DFT results

InVTe3 (space group P3m1, #156), (0001) in-plane biaxial strain of +1% | PBE+D3(BJ) | atomic volume 29.8 Å^3/atom
BeZn3Se4 (space group R3m, #160) | SevenNet-0+D3(BJ) (machine-learned potential) | atomic volume 21.3 Å^3/atom
cubic perovskite cesium lead fluoride, (001) in-plane biaxial strain of -1% | DFT (r2SCAN) | atomic volume 21.8 Å^3/atom [experiment: unstrained CsPbF3 (Pm-3m): volume 22.12 Å³/atom (diffraction)]
LaSi2NbO8 (space group I-4m2, #119), (001) in-plane biaxial strain of +0.75% | DFT-PBE | elastic strain energy 0.977 meV per atom | average of the two in-plane principal stresses (tension taken as positive) 2.004 GPa
cubic perovskite barium titanate, ε_[110] = -2.4%, uniaxial | rigid-ion Morse (force field) | atomic volume 12.7 Å^3/atom [experiment: unstrained BaTiO3 (Pm-3m): volume 12.86 Å³/atom (diffraction)]
InWAs3 (space group R-3c, #167), using the LaWAs3 cell parameters | DFT-PBEsol | mean nearest-neighbor separation 2.603 Å | mean In-site bond distance (CN = 11) 3.246 Å
Ag2PbGeSe4 (space group I-4) | DFT-PBE (remark: doubtful: it includes the strain energy of another functional's geometry) | E_f -0.23 eV atom⁻¹
SiC3 (space group R3m, #160), (0001) in-plane biaxial strain of +0.75% | GFN1-xTB (tight binding) | elastic strain energy 1.699 meV per atom | average of the two in-plane principal stresses (tension taken as positive) 4.309 GPa
AlInO3 (space group R3c, #161), pressure: 10 GPa | DFT-PBE | atomic volume 10.0 Å^3/atom
PbSiGe2 (space group F-43m) | DFT (LDA) (remark: doubtful: it includes the strain energy of another functional's geometry) | E_f 0.26 eV atom⁻¹
Li3V3S5Se (space group Cm, #8) | DFT-PBEsol | E_f -1.14 eV atom⁻¹
TaMo4 (space group R-3m) | DFT-PBE | atomic volume 16.8 Å^3/atom
K6NI3 (space group Fm-3m, #225) | DFT-PBEsol | ρ 2.461 g/cm3 | mean nearest-neighbor separation 3.016 Å | lattice constant a 11.93 Å | mean distance between the K site and its first-shell neighbors 2.620 Å
PdPtSi2 (space group Pmn21, #31), (001) in-plane biaxial strain of +2% | PET-OMAD-S (machine-learned potential) | atomic volume 15.0 Å^3/atom
Lu3Cr2Ge3 (space group Cmcm, #63) | DFT-PBE | E_f -0.51 eV atom⁻¹
Cs3ZnCl5 (space group I4/mcm), +1.5% uniaxial strain along [110] | DFT-PBEsol | atomic volume 33.5 Å^3/atom [experiment: unstrained Cs3ZnCl5 (I4/mcm): volume 34.39 Å³/atom (292 K, diffraction)]
Mg4Zn3O7 (space group Imm2, #44) | MACE-MPA-0+D3(BJ) (machine-learned potential) | K0 170 GPa
Ti3W3Al2C4 (space group P3m1, #156) | DFT (r2SCAN) | ρ 8.924 g/cm3 | mean nearest-neighbor separation 2.222 Å | lattice constant a 3.028 Å | length of lattice vector c 18.68 Å | mean distance between the W site and its first-shell neighbors 2.154 Å
CaSrZr2O6 (space group P4/mmm, #123) | DFT-PBE | electron effective mass m* 0.49 m0
sphalerite zinc telluride, (001) in-plane biaxial strain of +2% | SevenNet-0 (machine-learned potential) | atomic volume 30.0 Å^3/atom [experiment: unstrained ZnTe (F-43m): volume 28.08 Å³/atom (diffraction)]
ordered CdS0.8Te0.2 (space group I4/m, #87) | SevenNet-l3i5 (machine-learned potential) | atomic volume 22.6 Å^3/atom
TiO2-II (space group Pbcn), +2% uniaxial strain along [010] | Buckingham (force field) | elastic strain energy 2.719 meV per atom | applied uniaxial stress (σ > 0 for tension) 4.346 GPa
TiSnSe4 (space group Imma, #74) | DFT-PBEsol | atomic volume 24.1 Å^3/atom
Nb2ZrMoO8 (space group Pmm2, #25), ε_[010] = +3%, uniaxial | r²SCAN+rVV10 | maximum site-projected spin moment 0.000 μB